Calculated properties

Crystal & Symmetry & Theory & Cell volume per atom [Å3/atom] & measured \\
\hline
NiZrS2 & P3m1 & DFT-HSE06 & 16.9 & - \\
NiPtGa2 & Fm-3m & DFT-r2SCAN & 13.5 & - \\
LaAuO2 & R-3m & DFT-r2SCAN & 19.4 & - \\
Zr$_2$GeAs$_3$ & Pmc2$_1$ & DFT-r2SCAN & 19.0 & - \\
Ni4GeP & Pmc21 & DFT-r2SCAN & 11.5 & - \\
Tm$_2$MgNi$_4$In & Pmm2 & DFT-PBEsol & 16.8 & - \\
TiBaN2 & P4/nmm & DFT-r2SCAN & 16.0 & - \\
NiCu$_2$Zn & P4/mmm & DFT-PBE & 12.0 & volume = 12.01 Å³/atom (diffraction) \\
CsSnF3 & Pm-3m & DFT-r2SCAN & 21.2 & CsSnF3 (P21/c): volume = 22.72 Å³/atom (296 K, diffraction) \\
BaSeS & C2/m & r2SCAN+rVV10 & 29.7 & - \\
CuBSeS & I2$_1$2$_1$2$_1$ & DFT-r2SCAN & 15.4 & - \\
Rb2HfI6 & P-3 & rev-vdW-DF2 & 41.4 & - \\
NaScSe2 & R-3m & r2SCAN+rVV10 & 22.6 & - \\
MnRhAs & P$\bar{6}$2m & DFT-r2SCAN & 15.0 & volume = 15.02 Å³/atom (diffraction) \\
half-Heusler NbRuSb & F$\bar{4}$3m & DFT-r2SCAN & 19.5 & - \\
Ag$_3$PS$_4$ & Pmn2$_1$ & r2SCAN+rVV10 & 20.9 & volume = 21.32 Å³/atom (diffraction) \\
Zn$_3$BN$_3$ & P6$_3$/mmc & r2SCAN+rVV10 & 11.5 & - \\
CsCu$_4$TeSe$_2$ & P4/mmm & DFT-r2SCAN & 22.0 & - \\
BaCuScTe3 & Cmcm & r2SCAN+rVV10 & 29.0 & - \\
thiogallate-type CdAl$_2$S$_4$ & - & DFT-PBEsol & 22.1 & volume = 22.82 Å³/atom (diffraction) \\
Th$_3$BS & P3m1 & r2SCAN+rVV10 & 25.5 & - \\
RhSn$_4$ & Ccce & DFT-r2SCAN & 23.2 & - \\
Bi$_2$O$_2$Te & I4/mmm & DFT-r2SCAN & 20.4 & - \\
Zr12P13Se11 & Pmm2 & r2SCAN+rVV10 & 19.1 & - \\